Computed values

According to PBEsol, NbVC (Pnma) has a calculated bandgap energy of 0.00 eV.
According to PBEsol, Ti₃Ru₃IrPt₂Sn₃ (Imm2) has a calculated bandgap energy of 0.00 eV.
According to vdW-DF-cx, a (010) thin film of BaSr₂FeO₅ (ca. 12 Å thick, in the ordered crystal's own setting, outermost O sites occupied by S) has a calculated bandgap energy of 0.00 eV.
According to LDA, lanthanum orthovanadate (P4/nbm) has a calculated bandgap energy of 2.49 eV. Measurements on LaVO4 (monoclinic monazite, P21/c) find a band gap of 3.5 eV (powder).
At the r²SCAN+D3(BJ) level, a (100) slab of MgAg₂SiS₄ (I-42m) (13.7-Å-thick slab) shows a calculated bandgap energy of 1.61 eV.
At the mBEEF level, a (10-10) film of Ti2Ge (about 12 Å thick, with W for the outermost Ti) shows a calculated bandgap energy of 0.00 eV.
According to HSE06, HfZr₂C₃ (P-3m1) has a calculated bandgap energy of 0.00 eV.
According to r²SCAN+SOC, YPt₂Ge₂ (P4/nmm) has a calculated bandgap energy of 0.00 eV.